Simulation summary

At the r²SCAN level, ordered Ge0.1Si0.9 in I-4 shows a lattice constant a of 8.633 Å, a lattice constant c of 5.460 Å, a density of 2.656 g/cm³ and a mean distance to the nearest neighbour of 2.359 Å.

According to GGA-PBEsol, ordered PbZr0.5Ti0.5O3 in P4mm (+2.4% biaxial strain in the (001) plane) has an energy relative to the unstrained cell of 8.996 meV/atom and a mean in-plane stress, positive in tension of 4.588 GPa.

According to PET-MAD-S 1.6 (machine-learned potential), HfNbCN in R3m (+3% biaxial strain in the (0001) plane) has a volume of 12.0 Å³ per atom.

According to MACE-MPA-0 (machine-learned potential), orthorhombic Mo2C (+1% biaxial strain in the (001) plane) has a volume of 12.5 Å³ per atom.

At the PBEsol+SOC level, ThPt2Ge2 in I4/mmm shows a density of states within about 0.2 eV of the Fermi level of 0.489 states/eV per atom.

According to GGA-PBEsol, NiO in R-3m (+2% uniaxial strain along [11-20], other dimensions held) has a calculated band gap of 0.70 eV. Experimentally, unstrained NiO (R-3m) has a band gap of 4.0 eV (powder, O K-edge x-ray emission and absorption).

According to PET-OMAD-S (machine-learned potential), SrGaGeH in P3m1 has a volume of 18.5 Å³ per atom.

At the HSE06 level, vacancy-ordered double perovskite Cs2SnI6 (-2% uniaxial strain along [001]) shows a calculated smallest direct gap of 0.942 eV.

According to PET-MAD-S 1.6 (machine-learned potential), Rb4PtPdF12 in R-3m has a lowest optical phonon at the zone centre (negative if imaginary) of 35.37 cm⁻¹.

At the GGA-PBE level, ordered AlP0.5As0.5 in Cc (remark: doubtful: it includes the strain energy of another functional's geometry) shows an energy of formation of -0.55 eV per atom.

At the GGA-PBEsol level, GeWO5 in Pmm2 (remark: doubtful: the gap is so narrow that the bands may be inverted) shows a mean electron mass of 0.25 electron masses.

According to r²SCAN, Pt3Ni3Ge2Si in Pm (-4.5% biaxial strain in the (001) plane) has a density of states within about 0.2 eV of the Fermi level of 0.241 states/eV per atom.